How well do first-principles methods describe tetragonal Mn3Ga?

Band gap
- calculated, PBEsol+SOC: 0.00 eV
- calculated, TASK: 0.00 eV
- calculated, DFT-r2SCAN: 0.00 eV
- calculated, DFT-PBE: 0.00 eV
- calculated, DFT (LDA): 0.00 eV
- calculated, optB88-vdW: 0.00 eV
- calculated, r2SCAN+rVV10: 0.00 eV
- calculated, LAK: 0.00 eV
- calculated, PBEsol+DMFT: 0.00 eV
- calculated, WC: 0.00 eV
- calculated, DFT-PBEsol: 0.00 eV
- measured: 0 eV (tetragonal DO22, a metal, no gap)

Lattice constant a
- calculated, DFT-r2SCAN: 3.817 Å
- measured: 3.91 Å (tetragonal)
- measured: 3.901 Å (D022)
- measured: 3.912 Å (tetragonal D0_22, 300 K, X-ray diffraction)